CsNaPuCl6 (space group P-31c) by r2SCAN+rVV10 -> calculated band gap with SOC 1.14 eV
hexagonal LaBr3, on the r2SCAN+rVV10 structure by G0W0 from HSE06 -> calculated energy band gap 5.9 eV [experimental value: band gap 5.9 eV]
PrOs2 (space group Fd-3m), 189Os Mössbauer spectrum by DFT-r2SCAN -> osmium nuclear quadrupole coupling e²Qq -16.60 mm/s, electric field gradient V_zz at Os -23.3 ×10²¹ V/m², η_Q(Os) 0.00
sinoite (Si2ON2), substitutional Nb on the Si site by r2SCAN with HSE06 band edges -> ε(+/0) − E_v 3.31 eV, E_c − ε(+/0) 3.30 eV, ε(0/−) − E_v 4.78 eV, E_c − ε(0/−) 1.83 eV, ε(−/2−) − E_v 5.53 eV, E_c − ε(−/2−) 1.07 eV
In0.4375Al0.5Ga0.0625P/GaAs heterojunction on GaAs(110) by HSE06 + spin-orbit coupling -> CBO (GaAs relative to In0.4375Al0.5Ga0.0625P) -0.188 eV
CuAu-type CuInSe2 by GW (G0W0 from HSE06) -> calculated energy band gap 0.9 eV [experimental value: CuInSe2 (chalcopyrite, I-42d): band gap 1.05 eV]
Ni11Ge2Te4 (space group P4mm) by r2SCAN + spin-orbit coupling -> MAE per unit volume -0.014 MJ/m³, magnetic anisotropy energy (MAE) -0.0037 meV per magnetic atom
CsSi(P2O7)F (space group P21) by DFT-r2SCAN -> root mean square displacement (RMSD) of Cs along the crystallographic a axis at 298 K 0.133 Å, b-axis RMS displacement of Cs at 298 K 0.139 Å, u_rms,∥c(Cs, 298 K) 0.144 Å, root mean square displacement (RMSD) of Si along the crystallographic a axis at 298 K 0.065 Å, b-axis RMS displacement of Si at 298 K 0.079 Å, u_rms,∥c(Si, 298 K) 0.091 Å
CrRu2Ir5 (space group Fmm2) by r2SCAN + spin-orbit coupling -> ruthenium orbital moment m_orb for S ∥ c 0.024 Bohr magnetons, m_L(Ru) with spins along the a direction 0.023 Bohr magnetons
Pd4AuTe8 (space group R-3m) by r2SCAN+rVV10 -> electric field gradient V_zz at Au 2.05 ×10²¹ V/m², η_Q(Au) 0.00, magnitude of the Au quadrupole coupling constant 27.1 MHz, highest Au NQR frequency 13.5 MHz
Ag2NpBr6 (space group P-31m) by DFT-HSE06 -> calculated E_g^dir 2.28 eV
R-3m As(0001) on R-3c GaF3(0001) by r2SCAN+rVV10 -> minimum interfacial distance 3.05 Å, potential step due to the interface dipole -1.64 eV